Computed values

Ba2PbHfO6 [P4/mmm, #123] by SevenNet-0 (machine-learned potential) -> Hill-averaged shear modulus GH 73.54 GPa, VRH-averaged elastic modulus E 183.7 GPa
WRe3 [Pmma] by DFT-PBEsol -> crystallographic density Dx 20.59 g/cm³, avg. NN distance rNN 2.627 Å, a 3.099 Å, lattice constant b 4.387 Å, cell parameter along the c axis 8.811 Å, Re-site bond length averaged over the 8 nearest neighbours 2.697 Å
AgZn [P4/mmm], started as P4/mmm by rSCAN -> mean density of states in a window of roughly ±0.2 eV centred on EF 0.232 states/eV per atom, avg. Fermi velocity vF 14.96 10⁵ m/s
BaSrTi2O6 [Fm-3m, #225] by MACE-MPA-0 (machine-learned potential) -> Hill-averaged shear modulus GH 107.4 GPa, VRH-averaged elastic modulus E 267.2 GPa, C11 299.5 GPa, C12 111.3 GPa, C44 117.3 GPa, ν (Hill average) 0.244
ZrSiN2O [Cc, #9], in the unit cell of GeSiN2O by DFT-PBEsol -> electron effective mass m* 1.63 m_e
Zr3NbMo2N6 [Cm, #8], (010)-plane biaxial strain: +1%, cell clamped out of plane by DFT-PBEsol -> mean density of states in a window of roughly ±0.4 eV centred on EF 0.332 states/eV per atom, energy difference ΔE with respect to the unstrained lattice 4.578 meV atom⁻¹, half-trace of the in-plane stress tensor (compression negative) 6.680 GPa
ZnF2 [Fm-3m, #225] by rSCAN (remark: doubtful: it includes the strain energy of another functional's geometry) -> E_f -2.46 eV per atom [observed: ZnF2 (P42/mnm): formation enthalpy -764 kJ/mol (298 K)]
PbZnS2 [P-6m2, #187] by rVV10 (remark: doubtful) -> electron effective mass m* 0.19 m_e
InTe, two-dimensional crystal, strained +2% along both in-plane axes by DFT-HSE06 -> E_vac − E_CBM 4.13 eV
Zn2NCl [P3m1, #156], +2% isotropic strain within the (0001) plane by PBE+D3(BJ) (remark: doubtful: the gap is so narrow that the bands may be crossed or inverted) -> calculated electronic band gap 0.06 eV [observed: unstrained Zn2NCl (Pna21): band gap 3.21 eV]
WRuO4 [P-421m] by PET-MAD-S 1.6 (machine-learned potential) -> Hill-averaged shear modulus GH 98.36 GPa, VRH-averaged elastic modulus E 259.5 GPa, C11 310.6 GPa, C12 223.4 GPa, C13 182.6 GPa, C33 351.7 GPa
SiSn [P6_3mc, #186] by DFT (LDA) -> E_f 0.15 eV per atom
MoSeS [C2/m], -2% biaxial strain in the (100) plane by r2SCAN+rVV10 -> calculated electronic band gap 1.04 eV [observed: MoSeS (P3m1): optical gap 1.78 eV (film, 1 layer, 0 K, photoluminescence of the neutral exciton)]
CrVO4 [Cmmm] by DFT-PBE -> magnetic moment per atom 0.50 μB per atom
InGaN2 [Cm, #8], -1.2% isotropic strain within the (010) plane by DFT-PBEsol -> longest N–X distance (X = first-shell neighbor) 2.174 Å, out-of-plane strain normal to (010) 0.984 %
Ge11Si [Cm, #8], +0.5% isotropic strain within the (010) plane by DFT-PBE (remark: doubtful: the gap is so narrow that the bands may be crossed or inverted) -> calculated minimum direct energy gap 0.050 eV